Simulation summary

Cs2CuSe4Ta (space group P2/c); r2SCAN+rVV10; G-modulus 7 GPa; Young modulus 18 GPa
GeSe (space group Pmmn); r2SCAN+rVV10; G-modulus 10 GPa; Young modulus 27 GPa
As5Ge7KNi8Sr5Zn4 (space group P4mm); r2SCAN meta-GGA; G-modulus 25 GPa; Young modulus 66 GPa
Hf4KN9Nb2 (space group P2/m); r2SCAN meta-GGA; G-modulus 90 GPa; Young modulus 225 GPa
Cr2CuMgPt8 (space group P4/mmm); r2SCAN meta-GGA; G-modulus 88 GPa; Young modulus 231 GPa
Ni8Pt8B (space group I4/mmm); r2SCAN meta-GGA; G-modulus 83 GPa; Young modulus 221 GPa
As2CsPd2 (space group Cmcm); r2SCAN meta-GGA; G-modulus 14 GPa; Young modulus 36 GPa
Ba4Lu6O13 (space group Iba2); r2SCAN meta-GGA; G-modulus 56 GPa; Young modulus 144 GPa
AsCdSeY (space group C2/m); r2SCAN+rVV10; G-modulus 31 GPa; Young modulus 77 GPa
Ge3Mo5 (space group I4/mcm); r2SCAN meta-GGA; G-modulus 106 GPa; Young modulus 276 GPa
CuHfPd2 (space group I4/mmm); r2SCAN meta-GGA; G-modulus 68 GPa; Young modulus 181 GPa
Li13N12Zn11 (space group P1); DFT (PBEsol); G-modulus 88 GPa; Young modulus 213 GPa
LaN2Sr2 (space group R-3m); r2SCAN+rVV10; G-modulus 14 GPa; Young modulus 38 GPa
AlSiTc (space group I4mm); r2SCAN meta-GGA; G-modulus 168 GPa; Young modulus 396 GPa
B14Cd6O42TcZr7 (space group R-3); r2SCAN meta-GGA; G-modulus 57 GPa; Young modulus 152 GPa
AgPd3Hf4Ti8S24 (space group P-31m); r2SCAN meta-GGA; G-modulus 28 GPa; Young modulus 74 GPa
CdNb2P2S2Ta (space group P-6m2); r2SCAN meta-GGA; G-modulus 37 GPa; Young modulus 99 GPa
As4Cs2In2K2Mg (space group C2/m); r2SCAN+rVV10; G-modulus 10 GPa; Young modulus 27 GPa
CsCuLu2Se3Te (space group Cmcm); r2SCAN+rVV10; G-modulus 25 GPa; Young modulus 65 GPa
Na2Hf6P3Te6 (space group P-31m); r2SCAN+rVV10; G-modulus 32 GPa; Young modulus 79 GPa
BN3Sr3 (space group P4/mmm); r2SCAN meta-GGA; G-modulus 21 GPa; Young modulus 57 GPa
fluorite-type CoSi2; r2SCAN meta-GGA; G-modulus 79.3 GPa; Young modulus 210 GPa [observed: Young's modulus = 160 GPa]
O24PoW7 (space group P-1); r2SCAN+U; G-modulus 55 GPa; Young modulus 122 GPa
Ni3Te (space group P63/mmc); r2SCAN+rVV10; G-modulus 32 GPa; Young modulus 91 GPa
Y4Hf6Ga2N5 (space group C2/m); DFT (PBEsol); G-modulus 98 GPa; Young modulus 241 GPa
Na3O6Sr2Ta (space group C2/m); r2SCAN meta-GGA; G-modulus 40 GPa; Young modulus 102 GPa
Cs2Mg2O12RhSb3 (space group P-1); r2SCAN meta-GGA; G-modulus 34 GPa; Young modulus 89 GPa
GeMg6Te8 (space group Imm2); r2SCAN+rVV10; G-modulus 11 GPa; Young modulus 30 GPa
C2HfTa (space group I41/amd); r2SCAN meta-GGA; G-modulus 220 GPa; Young modulus 527 GPa [observed: C2HfTa (alloy, Fm-3m): Young's modulus = 559.3 GPa]
Ni7PtSi8 (space group P-1); r2SCAN meta-GGA; G-modulus 91 GPa; Young modulus 233 GPa
GeN (space group P63/mmc); r2SCAN+rVV10; G-modulus 66 GPa; Young modulus 159 GPa
CrIr5Mn5PdRh (space group I4mm); r2SCAN meta-GGA; G-modulus 129 GPa; Young modulus 319 GPa